{"formula": "monoclinic Li₅Cu₃O₆(O₂)₂", "sg": "C2/m, monoclinic", "xc": "GGA-PBE", "D_calc [g/cm3]": 3.65, "energy above the lowest-energy combination of other phases [meV/atom]": 28, "cohesive energy (E_coh) [eV atom⁻¹]": 3.80, "total DOS at the Fermi energy [per eV per atom]": 0.20}
{"formula": "Sr3SnSe4", "sg": "Fmm2", "xc": "r²SCAN", "clamped-ion permittivity ε_∞ computed with the r2SCAN functional": 6.78}
{"formula": "monoclinic CrB₂O₄F₂", "sg": "Cm, monoclinic", "xc": "r2SCAN+rVV10", "remark": "the magnetic order is undecided", "largest atom-resolved magnetic moment [μB]": 1.49, "magnetization [T]": 0.00, "energy gain of the FM state over the most stable alternative spin configuration [meV per magnetic atom]": 0.0}
{"formula": "TaCo3", "sg": "R-3m", "xc": "r²SCAN", "largest atom-resolved magnetic moment [μB]": 0.96, "magnetization [T]": 0.46, "abs(P(E_F)) [%]": 88, "energy gain of the FM state over the most stable alternative spin configuration [meV per magnetic atom]": 12}
{"formula": "Y2O3", "sg": "R-3c", "case": "compare: structure", "xc": "LDA", "LDA equilibrium volume [Å^3/atom]": 13.91, "LDA formation energy [eV atom⁻¹]": -3.881, "measured": "Y2O3 (Ia-3): volume 14.91 Å³/atom (diffraction); Y2O3 (cubic, Ia-3): formation enthalpy -455.4 kcal/mol (298 K)"}
{"formula": "orthorhombic BF₃", "sg": "P2₁2₁2₁, orthorhombic", "xc": "r2SCAN+D4", "cell volume per atom [Å^3/atom]": 12.6, "measured": "BF3 (P-1): volume 14.54 Å³/atom (diffraction)"}
{"formula": "rhombohedral intermetallic ScZnAl", "sg": "R3̄m, rhombohedral", "xc": "GGA-PBE", "D_calc [g/cm3]": 4.32, "energy above the lowest-energy combination of other phases [meV/atom]": 7, "cohesive energy (E_coh) [eV atom⁻¹]": 3.31, "total DOS at the Fermi energy [per eV per atom]": 0.81}
{"formula": "orthorhombic CsSbTeO₆", "sg": "Imma, orthorhombic", "xc": "r2SCAN+rVV10", "net magnetization [Bohr magnetons per atom]": 0.00}